* Nd2Ir2O7 (space group Fd-3m), spin-restricted: DFT (r2SCAN) volume 12.7 Å^3/atom
* PrThN2 (space group P4/mmm): DFT (r2SCAN) volume 17.4 Å^3/atom
* Zr4Mo7TeO32 (space group P1): r2SCANh volume 12.9 Å^3/atom
* Ag3PbS4 (space group I-42m): r2SCAN+rVV10 volume 24.1 Å^3/atom
* beta-DyAl3 (space group R-3m): DFT (PBEsol) volume 18.8 Å^3/atom
* PdRu11O48 (space group C2): r2SCAN+rVV10 volume 14.3 Å^3/atom
* Sc2Ir12Si7 (space group P-6): DFT (r2SCAN) volume 14.6 Å^3/atom
* SrMg6Zn3 (space group P21/m): r2SCAN+rVV10 volume 22.0 Å^3/atom
* Li7W5O16 (space group P-1): r2SCAN+U volume 11.1 Å^3/atom
* anti-Ruddlesden–Popper Ba4As2O (space group I4/mmm): r2SCAN+rVV10 volume 32.5 Å^3/atom
* DyNi47Cu16 (space group I4/mmm): DFT (r2SCAN) volume 10.9 Å^3/atom
* Ga2TeS5 (space group P1): r2SCAN+rVV10 volume 25.5 Å^3/atom
* Th3P4-type Th3As4: r2SCAN+rVV10 volume 24.9 Å^3/atom
* Ta2BS (space group P63/mmc): DFT (r2SCAN) volume 14.0 Å^3/atom
* HgGaAlO4 (space group Imma): DFT (r2SCAN) volume 11.2 Å^3/atom
* AcAlO3 (space group Pm-3m): DFT (r2SCAN) volume 11.5 Å^3/atom
* InGaTe3 (space group Cc): HSE06+D3 volume 31.8 Å^3/atom
* Zn35MnO36 (space group P3m1): DFT (r2SCAN) volume 11.8 Å^3/atom
* Sr7CaMn4Ge8O4S24 (space group Cm): DFT (r2SCAN) volume 23.4 Å^3/atom
* Sn4TeS3 (space group Pm): r2SCAN+rVV10 volume 26.8 Å^3/atom
* Li2CdTiO4 (space group P4122): DFT (r2SCAN) volume 10.0 Å^3/atom
* Ga4SiC4 (space group P63mc): DFT (r2SCAN) volume 11.9 Å^3/atom
* HfTaC (space group Pnma): revTPSS volume 14.7 Å^3/atom
* monoclinic double perovskite Sr2SmNbO6: hybrid DFT (HSE06) volume 14.4 Å^3/atom
* SrMg8Hg16Cd7S32 (space group I-42m): HSEsol volume 24.4 Å^3/atom
* Sr4Bi6O19 (space group I23): r2SCANh volume 15.7 Å^3/atom
* As2TeSe2 (space group R-3m): optB86b-vdW volume 24.5 Å^3/atom
* ZnAl2O4 spinel (space group Fd-3m): DFT (r2SCAN) volume 9.4 Å^3/atom [measured: volume 9.44 Å³/atom (diffraction)]
* Ge3TeSe2 (space group P3m1): HSEsol volume 23.6 Å^3/atom
* B (space group Pnnm): hybrid DFT (HSE06) volume 6.9 Å^3/atom [measured: B (R-3m): volume 7.32 Å³/atom (diffraction)]
* Sb2OSe2 (space group C2/m): r2SCAN+rVV10 volume 23.9 Å^3/atom
* Ho2Ni2In (space group P4/mbm): DFT (r2SCAN) volume 19.3 Å^3/atom